formula & space group & system & method & remark & result & experiment \\
\hline
rhombohedral Al$_{3}$Cu$_{4}$ (11$\bar{2}$0) surface & R$\bar{3}$m & t$_{film}$ = 4.0 Å & MACE-MPA-0 (machine-learned potential) & - & γ$_{surf}$ 1.15 J/m2 & - \\
4H-tin disulfide & - & sheet, number of layers: 4 & HSE06@PBE & - & calculated band gap E$_{g}$ 2.03 eV & bulk SnS2 (4-layer polytype, P63mc): band gap 2.22 eV (optical absorption) \\
alpha-tin selenide & Pnma & sheet, number of layers: 4 & DFT-LDA & doubtful & m$_{h}$* (harmonic average over directions) 0.254 m0 & - \\
tetragonal ordered Sc$_{0.5}$Al$_{0.5}$N (110) surface & P4/mmm & t$_{film}$ = 10.7 Å & GGA-PBEsol & - & γ$_{surf}$ 1.14 J/m2 & - \\
δ-Al3Ni2 & P-3m1 & (0001) surface, 14.7 Å film & WC & doubtful: it includes the strain energy of another functional's geometry & γ$_{surf}$ 1.85 J/m2 & - \\
InCu3O2 & R-3m & - & PBE+D3(BJ) & doubtful & DOS near E$_{F}$ (about ±0.2 eV) 0.052 states/eV per atom & - \\
cubic ordered Zr$_{0.75}$Ti$_{0.25}$C & Pm$\bar{3}$m & neutral Zr vacancy, 32 atoms per supercell & r²SCAN & - & average nearest-neighbor outward relaxation at the defect site 0.085 Å; largest host-atom relaxation distance 0.102 Å & - \\
trigonal ordered ZnS$_{0.5}$Se$_{0.5}$ & P3m1 & Sb at the Se position (site 2 of 4), 8.33% Sb-doped & mBJ & - & calculated max. energy gap near E$_{F}$ 1.983 eV; calculated HOMO-LUMO gap 0.000 eV & - \\
cubic Laves phase BiAu$_{2}$ & - & Sb at the Bi position, site fraction 1/8 & PET-MAD-S 1.6 (machine-learned potential) & - & energy of substitution 0.52 eV & - \\
orthorhombic Nb$_{2}$TaCN$_{2}$ (010) surface & Imm2 & t$_{film}$ = 6.6 Å & r²SCAN & - & γ$_{surf}$ 1.71 J/m2 & - \\
monoclinic CrMoW$_{2}$N$_{4}$ & Cm & C at the N position (next to 3 Cr and 3 W), site fraction 1/12 & GGA-PBEsol & - & lattice constant a 7.374 Å; cell parameter along the b axis 2.827 Å; c-axis lattice parameter 7.403 Å; doped-site bond distance d$_{avg}$, averaged over the 6 nearest neighbours 2.102 Å; volumetric strain based on volume per atom -0.099 % & - \\
trigonal HfSSe & P3m1 & sheet, number of layers: 2 & HSE & doubtful & EA 4.91 eV & - \\
Ni2GaAs & Pmn21 & - & PET-OMat-S (machine-learned potential) & - & volume per atom 13.7 Å³ per atom & - \\
cesium silver indium chloride double perovskite & Fm$\bar{3}$m & Ge at the In position, site fraction 1/4 & GGA-PBEsol & doubtful & total spin magnetic moment of the cell 0.495 μ_B; highest spin moment of any atom 0.100 μ_B & - \\
monoclinic ordered Ta$_{0.75}$Nb$_{0.25}$NO & Cm & - & HSE06@PBE & - & calculated band gap E$_{g}$ 3.43 eV & - \\
CuAs2 & Pnnm & (100) surface, 7.1 Å film & PW91 & - & WF 3.93 eV & - \\